1. HgZn4Te5 [R3m], at 0.5 GPa: r2SCAN meta-GGA average volume per atom 29.6 Å3/atom
2. monoclinic V2HfSrO8 [C2/m, monoclinic], uniaxial [001] strain of +1.5%, laterally clamped: r2SCAN meta-GGA strain energy per atom 1.143 meV per atom, uniaxial stress (tension positive) 1.572 GPa
3. monoclinic AgPd3 [C2/m, monoclinic]: vdW-DF2 average volume per atom 17.6 Å3/atom
4. monoclinic La4N2Te3 [C2/c, monoclinic], in the La4N2Se3 lattice: DFT (PBEsol) (remark: without LO-TO splitting) maximum zone-center phonon frequency (no LO-TO splitting) 532 cm-1
5. tetragonal In3Ru [P42/mnm, tetragonal], uniaxial [110] strain of +1.6%: HISS calculated smallest direct gap 1.161 eV, strain energy per atom 2.612 meV per atom, uniaxial stress (tension positive) 2.364 GPa
6. trigonal Pd2ZrLaSb2 [P-3m1, trigonal]: MACE-MPA-0 (machine-learned potential) lowest zone-center optical phonon frequency (negative if imaginary) 52.18 cm-1
7. orthorhombic AgRbH2I4 [I222, orthorhombic]: PBEsol+D3 calculated smallest direct gap 2.962 eV
8. beta-trisilicon tetranitride, uniaxial [0001] strain of +1%: DFT (PBEsol) (remark: without LO-TO splitting) maximum zone-center phonon frequency (no LO-TO splitting) 1031 cm-1 [measured: unstrained Si3N4 (beta, P63/m): highest zone-centre phonon = 1045 cm⁻¹ (ceramic, 300 K, micro-Raman)]
9. LuTiSi [P4/nmm]: HSE06 hybrid DFT calculated energy band gap 0.00 eV
10. monoclinic AgSeO3 [P21/m, monoclinic]: HSE06 hybrid DFT unit-cell parameter a 5.417 Å, cell parameter along the b axis 7.014 Å, lattice parameter c 6.819 Å, ρ_calc 6.151 g/cm³, average nearest-neighbor distance 1.848 Å, β (conventional cell) 101.8 deg
11. monoclinic GaInSc2N4 [P2/m, monoclinic], (001) biaxial strain, ε = +0.8%: DFT (PBEsol) calculated energy band gap 1.48 eV
12. Ti2Pb [P63/mmc]: DFT (PBEsol) B_0 116 GPa
13. tetragonal Hf2CuAs3 [P-4m2, tetragonal]: r2SCAN meta-GGA ρ_calc 9.921 g/cm³, average nearest-neighbor distance 2.676 Å, unit-cell parameter a 3.674 Å, lattice parameter c 8.002 Å, mean first-shell distance at the As site 2.734 Å
14. tetragonal W2YSi2C [P4/mmm, tetragonal]: SCAN+rVV10 E_form -0.35 eV atom⁻¹
15. tetragonal PdTa8 [I4/mmm, tetragonal], at p = 3 GPa: TM average volume per atom 17.3 Å3/atom
16. cubic AlIrTaLi [F-43m, cubic], (001) biaxial strain, ε = +3%: r2SCAN+D3(BJ) static dielectric constant κ 32.5